First-principles data

Compound	Symmetry	Method	Result	experiment
FrSbO3	P-31c, no. 163	HSE06+D3	calculated Eg (direct) 4.53 eV; theoretical density 6.36 g/cm³; energy relative to competing phases -7 meV per atom	-
α-PbSnF4	-	HSE06	calculated Eg (direct) 4.46 eV	PbSnF4 (fluorite, Fm-3m): band gap 3.5 eV (quenched to room temperature)
WSe3Cl	P-1, no. 2	HSE06	calculated Eg (direct) 0.89 eV	-
ThPI	R-3m, no. 166	HSE06	calculated Eg (direct) 1.79 eV	-
Mg2RuH6	Fm-3m, no. 225	HSE06	calculated Eg (direct) 4.53 eV	-
ordered Ga1.5Al0.5O3	R3, no. 146	HSE06	calculated Eg (direct) 5.45 eV	Ga1.5Al0.5O3 (alloy, monoclinic beta, C2/m): band gap 5.15 eV (film, XPS energy loss onset)
ThZr2Ir3Sb3	Imm2	HSE06	calculated Eg (direct) 1.91 eV	-
KNbO2	P63/mmc	r2SCAN	calculated Eg (direct) 1.71 eV	-
La3Mg2Sb3O14	Cm, no. 8	r2SCAN	calculated Eg (direct) 3.55 eV	-
Cd2GeO4	Pna21, no. 33	HSE06	calculated Eg (direct) 2.54 eV	-
brucite Mg(OH)2	P-3m1, no. 164	HSE06	calculated Eg (direct) 6.45 eV	-
double perovskite Cs2NaScBr6	-	HSE06	calculated Eg (direct) 4.54 eV	-
MgTa2O6	P42/mnm, no. 136	r2SCAN	calculated Eg (direct) 3.44 eV; calculated Eg (with SOC) 3.39 eV	optical gap 4.28 eV (at an unstated temperature, from the absorption edge in transmission, on a single crystal), band gap 4.28 eV (absorption edge in optical transmission)
BaCu2S2	C2/m, no. 12	HSE06	calculated Eg (direct) 1.88 eV	BaCu2S2 (α, Pnma): band gap 2.3 eV
Al4GeAs2I2	C2221, no. 20	HSE06+D3	calculated Eg (direct) 2.03 eV; theoretical density 4.03 g/cm³; energy relative to competing phases 48 meV per atom	-
Li2MgGeO4	Pnma, no. 62	r2SCAN	calculated Eg (direct) 4.73 eV	Li2MgGeO4 (orthorhombic Pmn2_1, Pmn21): band gap 5.47 eV (powder, 300 K, diffuse reflectance spectroscopy)
monoclinic GaTe	C2/m	HSE06	calculated Eg (direct) 1.70 eV	band gap 1.66 eV (monoclinic layered, photoluminescence)
LaSeBr	R-3m	HSE06	calculated Eg (direct) 3.57 eV	-
ordered Cs0.5Li0.5LuO2	P63mc, no. 186	r2SCAN	calculated Eg (direct) 3.45 eV	-
cubic SrTiO3	Pm-3m, no. 221	r2SCAN	calculated Eg (direct) 2.63 eV	smallest direct gap 3.77 eV (cubic perovskite, single crystal, 300 K, spectroscopic ellipsometry)
Sr2HgBr6	R-3, no. 148	HSE06	calculated Eg (direct) 3.28 eV	-
SbB3O6	C2, no. 5	HSE06	calculated Eg (direct) 5.85 eV	-
ScZrO2Br2	Pmm2, no. 25	HSE06+D3	calculated Eg (direct) 1.41 eV; theoretical density 4.59 g/cm³	-
Mg2BeCl6	P-31m, no. 162	r2SCAN+rVV10	calculated Eg (direct) 6.52 eV	-
YCdF5	C2/c, no. 15	HSE06	calculated Eg (direct) 6.34 eV	-
α-ScO(OH)	-	HSE06	calculated Eg (direct) 6.59 eV	-
LiAlSi2N4	I-4, no. 82	HSE06	calculated Eg (direct) 4.95 eV	-
BiAl3O6	P-3, no. 147	HSE06	calculated Eg (direct) 4.67 eV	-
alpha-AgAlO2	-	r2SCAN	calculated Eg (direct) 3.37 eV	-
BaBiO2Cl	Cmcm	r2SCAN	calculated Eg (direct) 3.72 eV	band gap 3.71 eV (powder, UV-vis diffuse reflectance)
LaOI	P4/nmm	HSE06	calculated Eg (direct) 4.64 eV	band gap 4.82 eV (powder, diffuse reflectance)
Na2SnTeO6	P-31c, no. 163	HSE06	calculated Eg (direct) 4.35 eV	-